1. Cu3Mn (Pmmm), -1.5% biaxial strain in the (001) plane: PET-OMat-S (machine-learned potential) (remark: doubtful: it relaxed to a cell whose proportions differ from the given one's by over 8%) volume 12 Å³/atom
2. TiCl4 (P2/c), -2.4% biaxial strain in the (001) plane: r2SCAN computed band gap 2.8 eV
3. YCuSe2 (P21/c), +3% biaxial strain in the (100) plane, other dimensions held: PBEsol electron band mass 0.19 mₑ
4. Pb3P2As4Cl4 (P3m1): rev-vdW-DF2 mean density of states in a window of roughly ±0.4 eV centred on E_F 0.202 states/eV per atom
5. GaScO3 (P3m1), on the lattice of AlScO3: PBE+D3(BJ) (remark: without LO-TO splitting) highest Γ-point phonon frequency 730 1/cm
6. K2NiF4-type Ba2SnO4, +1.5% biaxial strain in the (001) plane: LDA computed E_g^dir 2.855 eV
7. 4H-Ge (P63/mmc), +3% biaxial strain in the (10-10) plane: GFN1-xTB (tight binding) (remark: without LO-TO splitting) highest Γ-point phonon frequency 223 1/cm; vs measured: unstrained Ge (diamond, Fd-3m): highest zone-centre phonon 300.7 cm⁻¹ (single crystal, 298 K, Raman scattering)
8. SnSi4C (P3m1): r2SCAN lattice parameter a 3.722 Å, c 9.391 Å, ρ_calc 3.583 g/cm3, average nearest-neighbor distance ⟨d_NN⟩ 2.189 Å, shortest center-to-vertex distance in the Si coordination polyhedron 1.908 Å, first-shell Si bond distance (max.) 2.567 Å
9. InGaAl2O6 (Cm), +0.75% biaxial strain in the (010) plane: PBEsol electron band mass 0.29 mₑ
10. L12 NbRu3, at 7.5 GPa: optB88-vdW volume 14 Å³/atom
11. CaMg9Co2 (P6/mmm), +1.6% uniaxial strain along [1-100]: PBE mean density of states in a window of roughly ±0.4 eV centred on E_F 0.777 states/eV per atom, E_strain 0.960 meV/atom, uniaxial tensile stress (negative in compression) 0.562 GPa
12. Co6Ir (P-3m1): PET-OMat-S (machine-learned potential) arithmetic mean of the Voigt and Reuss shear moduli 102.3 GPa, VRH Young's modulus 258.6 GPa, C11 343.6 GPa, C12 124.4 GPa, C13 91.77 GPa, C33 338.4 GPa
13. rock-salt InN (Fm-3m): PBEsol bulk elastic modulus 181 GPa; vs measured: bulk modulus 170 GPa
14. Os4AlGaO8 (F-43m): LDA+U net magnetization 0.1 μB per atom
15. VSi2 (I4/mmm): PBE volume 13 Å³/atom; vs measured: VSi2 (P6422): volume 12.82 Å³/atom (diffraction)
16. tetragonal ZrAl3, +4.5% biaxial strain in the (001) plane, other dimensions held: r2SCAN average nearest-neighbor distance ⟨d_NN⟩ 2.933 Å, shortest center-to-vertex distance in the Zr coordination polyhedron 2.911 Å, first-shell Zr bond distance (max.) 3.091 Å
17. PdNiGeSi (Pmn21), -0.8% biaxial strain in the (001) plane: PBEsol mean density of states in a window of roughly ±0.2 eV centred on E_F 0.265 states/eV per atom, E_strain 1.493 meV/atom, avg. in-plane stress (+ = tension) -1.965 GPa
18. Sn2Ge2Se5S3, freestanding sheet, +2.4% biaxial strain in its plane: PET-MAD-S 1.6 (machine-learned potential) E_strain 12.85 meV/atom, avg. in-plane σ_2D (tension > 0) 2.109 N/m
19. SiGe (P3m1), +3.6% biaxial strain in the (0001) plane: PBEsol volume 23 Å³/atom
20. HfTaSiGe (Pmmm): PBE mean density of states in a window of roughly ±0.2 eV centred on E_F 0.416 states/eV per atom
21. In3Cu5O4 (Cm), -3% biaxial strain in the (010) plane: PBEsol lattice parameter a 5.731 Å, lattice constant b 6.439 Å, c 9.933 Å, ρ_calc 6.580 g/cm3, average nearest-neighbor distance ⟨d_NN⟩ 1.912 Å, shortest center-to-vertex distance in the O coordination polyhedron 1.776 Å
22. In2GeSiO7 (Cm), +3% biaxial strain in the (001) plane: MACE-MPA-0 (machine-learned potential) E_strain 11.69 meV/atom, avg. in-plane stress (+ = tension) 4.787 GPa
23. ordered In0.25Al0.75N (P3m1), at 5 GPa: GW (G₀W₀@PBE) computed band gap 2.7 eV
24. K3LaI6 (Fm-3m): PBEsol E_f -1.6 eV/atom
25. Ta2CSi (R-3m): PBE mean density of states in a window of roughly ±0.2 eV centred on E_F 0.644 states/eV per atom, Fermi velocity averaged over the Fermi surface 5.172 10⁵ m/s
26. Sb2O3 (Fd-3m): r²SCAN+D4 computed E_g^dir 3.668 eV; vs measured: Sb2O3 (Pccn): optical gap 3.32 eV (taking the transition as direct, at an unstated temperature, by diffuse reflectance, on a powder)
27. Fe5Co2MnNi2 (P4/mmm), -1% uniaxial strain along [100]: PBEsol volume 11 Å³/atom
28. Mn2Fe2PdNi3 (Pmmm): MACE-MPA-0 (machine-learned potential) lowest zone-centre optic mode frequency (negative when imaginary) 124.9 1/cm
29. CuCd2ZnO4 (Pm): PBE mean density of states in a window of roughly ±0.2 eV centred on E_F 0.420 states/eV per atom, near-E_F spin polarization -89.34 %, largest atomic spin magnetic moment 0.582 Bohr magnetons
30. ordered W0.25Mo0.75 (P4/mmm), +1.5% biaxial strain in the (001) plane: PBEsol computed band gap 0.0 eV
31. MnFe3Pd2Pt2 (P4mm), -2.4% uniaxial strain along [001]: PBE net magnetization 1.8 μB per atom
32. ordered Sn0.1Si0.9 (R3m): GFN1-xTB (tight binding) arithmetic mean of the Voigt and Reuss shear moduli 38.89 GPa, VRH Young's modulus 100.2 GPa, C11 134.2 GPa, C12 52.38 GPa, C13 44.68 GPa, C33 155.5 GPa